We ran r2SCAN+U on Sr3WO6 (P43, #78) and found that its ΔEf is -3.0 eV atom⁻¹. When Rb2ZrAs2 (Ibam, #72) is calculated with r2SCAN, the ΔEf is -0.9 eV atom⁻¹. When AtI (Cmc21, #36) is calculated with r2SCAN+D4, the ΔEf is 0.0 eV atom⁻¹. We ran r2SCANh on CdTiO3 (Pmc21, #26) and found that its ΔEf is -2.5 eV atom⁻¹. In the lab, CdTiO3 (R-3) shows a formation enthalpy of -1231 kJ/mol (298 K, Barin's thermochemical tables). We ran r2SCAN on Mg2HfB6 (P6/mmm, #191) and found that its ΔEf is -0.5 eV atom⁻¹. When SrPt4As6 (R-3) is calculated with HSE06, the ΔEf is -0.8 eV atom⁻¹. When ZrSnTe3 (Fddd) is calculated with r2SCAN, the ΔEf is -0.7 eV atom⁻¹. When Cs2W3Mo3Se6 (P-6) is calculated with r2SCAN+rVV10, the ΔEf is -0.8 eV atom⁻¹. We ran r2SCAN on Pt2AlO2 (P-3m1) and found that its ΔEf is -1.6 eV atom⁻¹. We ran r2SCAN on CsSbTeO6 (Imma, #74) and found that its ΔEf is -1.5 eV atom⁻¹. We ran r2SCAN+D4 on Pt3Te2 (R-3m) and found that its ΔEf is -0.2 eV atom⁻¹. We ran r2SCAN on LaY3BiTe3 (Pm-3m, #221) and found that its ΔEf is -1.5 eV atom⁻¹. When InTaO3 (R-3, #148) is calculated with r2SCAN, the ΔEf is -2.4 eV atom⁻¹. We ran r2SCAN+rVV10 on Cu6Mn13Al5Te24 (C222, #21) and found that its ΔEf is -0.4 eV atom⁻¹. When NaPb2 (P-3m1, #164) is calculated with PBEsol, the ΔEf is -0.1 eV atom⁻¹. When HfB (R-3m) is calculated with r2SCAN, the ΔEf is -0.8 eV atom⁻¹. In the lab, HfB (phase not stated) shows a formation enthalpy of -47 kcal/mol (298 K). When V2MoSi (P42/mmc, #131) is calculated with r2SCAN, the ΔEf is -0.5 eV atom⁻¹. We ran r2SCAN on Ca9Pd (P63/mcm, #193) and found that its ΔEf is -0.2 eV atom⁻¹. When NaBiNb4O4F16 (C2, #5) is calculated with r2SCANh, the ΔEf is -3.1 eV atom⁻¹. When KLaSn3Se5 (R3m, #160) is calculated with r2SCAN, the ΔEf is -1.1 eV atom⁻¹. We ran r2SCAN+rVV10 on RbTl2LaSeS2 (P21/m, #11) and found that its ΔEf is -1.4 eV atom⁻¹. When Mg4B6O12Te (I-43m, #217) is calculated with r2SCAN, the ΔEf is -2.6 eV atom⁻¹. When BONH2 (Cc, #9) is calculated with r2SCAN, the ΔEf is -1.2 eV atom⁻¹. We ran r2SCAN+rVV10 on Ag3Au3Ge10P12 (C2) and found that its ΔEf is -0.1 eV atom⁻¹. When BaTa3O8 (Cmmm, #65) is calculated with r2SCAN, the ΔEf is -3.1 eV atom⁻¹. We ran r2SCAN on GaSiP2ON5 (P1, #1) and found that its ΔEf is -1.0 eV atom⁻¹. We ran r2SCAN+rVV10 on Rh2AlGe2 (P3m1, #156) and found that its ΔEf is -0.6 eV atom⁻¹. When Gd2W3O12 (Ia-3d) is calculated with HSE06, the ΔEf is -2.6 eV atom⁻¹. When Gd2W3O12 (C2/c) is measured, the formation enthalpy is -4607 kJ/mol (298 K). We ran r2SCAN+rVV10 on CuAlTe2 (I-42d) and found that its ΔEf is -0.4 eV atom⁻¹. When TlLaSiO4 (P212121) is calculated with r2SCAN, the ΔEf is -2.9 eV atom⁻¹. When Rb2NaBiF6 (P21/c) is calculated with r2SCAN, the ΔEf is -2.8 eV atom⁻¹. We ran r2SCAN on NdB3O6 (Pbcn) and found that its ΔEf is -2.9 eV atom⁻¹.